[optB88-vdW] CdSnSiO5 in C2/c: formation energy = -2.15 eV/atom
[HSE06] SrPt3Ga2 in P6/mmm: volume = 18.4 Å³/atom
[PBEsol] K2SnSe3 in P-1, -1.5% biaxial strain in the (001) plane, other dimensions held: static dielectric constant = 8.7
[HSE06+D3(BJ)] lutetium oxybromide in P4/nmm: volume = 18.8 Å³/atom; vs measured: volume 19.73 Å³/atom (293 K, diffraction)
[HSE06] BeAg2SiO4 in I-4 (remark: doubtful): hole mass (harmonic mean over directions) = 2.521 m_e
[r2SCAN] Pb4SSe2Te in R3m: density = 6.112 g/cm³, mean distance to the nearest neighbour = 2.863 Å, lattice constant a = 4.211 Å, lattice constant c = 60.85 Å, mean distance from the Pb site to its 4 nearest neighbours = 3.038 Å
[HSE06] Ag2HgGeS4 in I-42m: formation energy = -0.31 eV/atom
[PBEsol] HfRuNiAl in F-43m: density of states within about 0.2 eV of the Fermi level = 0.638 states/eV per atom, mean Fermi velocity = 4.083 10⁵ m/s, shear modulus (Hill average) = 54.45 GPa, Young's modulus (Hill average) = 149.3 GPa, elastic constant C11 = 225.6 GPa, elastic constant C12 = 175.6 GPa